First-principles data

Calculations on the tetragonal LaNi2Ge2 (100) surface (I4/mmm) (6.2 Å film) with DFT (LDA) yield a D(E) averaged from about 0.2 eV below to about 0.2 eV above EF of 0.717 states/eV per atom.
Calculations on the orthorhombic RhCo (100) surface (Pmmn) (9.1 Å film) with DFT (LDA) yield a net spin moment of 0.94 μ_B/atom.
Calculations on a sheet of monoclinic MgZnBr4 (C2/m) (1 layer) with PBE+D3(BJ) yield a CBM depth below vacuum of 3.62 eV.
Calculations on the WZ InP (11-20) surface (8.4 Å film) with HSE06@PBE yield an ionization energy of 5.77 eV. When InP (F-43m) is measured, the ionisation energy is 5.7 eV (photoemission threshold).
With DFT (LDA), we obtain for Ga4AlSb5 (Imm2) an enthalpy of formation of -0.16 eV atom⁻¹.
With DFT (r2SCAN), we obtain for a neutral O vacancy (next to 2 Ir) in tetragonal WIrO6 (P4/mmm) (32-atom cell, from the pure elements) a formation energy E_f of 2.57 eV.
With hybrid DFT (HSE06), we obtain for a (10-10) film of Sc2In (about 9 Å thick, with Hf for the outermost Sc) (remark: doubtful: this k-mesh is coarse for a metal) an electron work function of 3.84 eV.
Calculations on triclinic NaLiCuW2O8 (P1) with LDA+U yield an electron band mass of 1.25 m0.
Calculations on Cr substituting for W in WMo2 (P-3m1) (11.1% Cr) with LDA (VWN) yield a D(E) averaged from about 0.4 eV below to about 0.4 eV above EF of 0.650 states/eV per atom.
Calculations on the zinc-blende GaN (110) surface (F-43m) (6.4 Å film) with HSE06@PBE yield a calculated band gap of 2.63 eV. Experiment gives bulk GaN (F-43m) a band gap of 3.28 eV.
Calculations on monoclinic InGaS3 (Cm) with PBE+D3 yield a calculated band gap of 0.85 eV. As measured, InGaS3 (P61) has a band gap of 2.73 eV (imaging spectroscopic ellipsometry).
With DFT-PBE, we obtain for the hexagonal Y2O3 (0001) surface (P-3m1) (17.7 Å film) an average distance from each atom to its closest neighbor of 2.283 Å, a slab thickness between the outermost nuclei of 16.06 Å and a smallest interatomic separation of 2.206 Å.
Calculations on the rhombohedral ZnHgTe2 (11-20) surface (R3m) (11.3 Å film) with DFT-PBE yield an ionization energy of 5.06 eV.
Calculations on a Cr substitutional on Mo in hexagonal NbMoS2Se2 (P-6m2) (1 in 4) with MACE-MPA-0 (machine-learned potential) (remark: doubtful: it includes the strain energy of another functional's geometry) yield a substitution energy of 1.28 eV.
Calculations on a Ge substitutional on As (8-fold site) in tetragonal Hf2SiAs3 (P-4m2) (1 in 12) with rev-vdW-DF2 (remark: doubtful: it includes the strain energy of another functional's geometry) yield a substitution energy of 0.31 eV.
Calculations on the (11-20) surface of YScInN3 (P3m1) (10.1 Å film) with DFT-PBE yield an average distance from each atom to its closest neighbor of 2.182 Å, a slab thickness between the outermost nuclei of 8.591 Å and a smallest interatomic separation of 2.047 Å.